First-principles data

| formula | space group | theory | remark | atomic volume [Å³ per atom] | observed |
|---|---|---|---|---|---|
| monoclinic double perovskite NbYSr2O6 | - | r2SCAN+D3 | - | 14.0 | volume = 14.05 Å³/atom (293 K, diffraction) |
| α-Sr3(PO4)2 | R-3m | r2SCAN+D3 | - | 12.6 | volume = 12.76 Å³/atom (diffraction) |
| Tb3Fe5O12 | Ia-3d | rev-vdW-DF2 | - | 11.8 | volume = 12.02 Å³/atom (diffraction) |
| alpha-WCl6 | - | PBE0 | - | 35.3 | volume = 25.50 Å³/atom (diffraction) |
| α-AlCe3 | - | vdW-DF2 | - | 29.7 | volume = 29.27 Å³/atom (diffraction) |
| Ti3O5(OH)2 | C2/m | SCAN | - | 11.5 | volume = 11.31 Å³/atom (300 K, diffraction) |
| MnCsBr3 | #194 | PBE+D3 | - | 32.1 | volume = 32.76 Å³/atom (diffraction) |
| GdC2 | I4/mmm | DFT-PBEsol | - | 13.9 | - |
| Sr2PbO4-type SnCd2O4 | - | DFT-r2SCAN | - | 12.7 | volume = 12.51 Å³/atom (diffraction) |
| InLa4SbS9 | #92 | r2SCANh | - | 25.4 | volume = 24.90 Å³/atom (293 K, diffraction) |
| rock-salt LaP | #225 | revPBE+D3 | - | 26.5 | volume = 27.34 Å³/atom (diffraction) |
| H-phase AlTi2C | - | AM05 | - | 13.6 | - |
| Heusler AlTiCo2 | #225 | DFT-PBE | - | 12.4 | - |
| Bi3FeMo2O12 | C2/c | HSE06+D3 | D3 may have made this false | 13.4 | - |
| K2O2 | #64 | DFT-PBEsol | - | 18.5 | volume = 19.10 Å³/atom (diffraction) |
| YCd4O10B3 | #8 | PBE+D3 | - | 12.1 | volume = 11.94 Å³/atom (293 K, diffraction) |
| InNaTe2 | #140 | DFT-r2SCAN | - | 31.8 | volume = 31.53 Å³/atom (diffraction) |
| zero-dimensional perovskite PbCs4Br6 | #167 | DFT-PBEsol | - | 41.6 | volume = 42.84 Å³/atom (diffraction) |
| B1 RbCl | - | DFT-HSE06 | - | 36.9 | volume = 35.60 Å³/atom (diffraction) |
| KDP-type NH6AsO4 | - | vdW-DF-cx | - | 9.4 | volume = 9.53 Å³/atom (diffraction) |
| γ′-Fe4N | Pm-3m | optB88-vdW | - | 10.8 | Fe4N (P-43m): volume = 10.89 Å³/atom (diffraction) |
| SnIrZr | #190 | DFT-PBE | - | 19.5 | SnIrZr (P-62m): volume = 18.88 Å³/atom (diffraction) |
| tetragonal CsPb2Br5 | I4/mcm | DFT-HSE06 | - | 36.6 | - |
| Mo5Ge3 | #193 | DFT-PBE | - | 15.5 | - |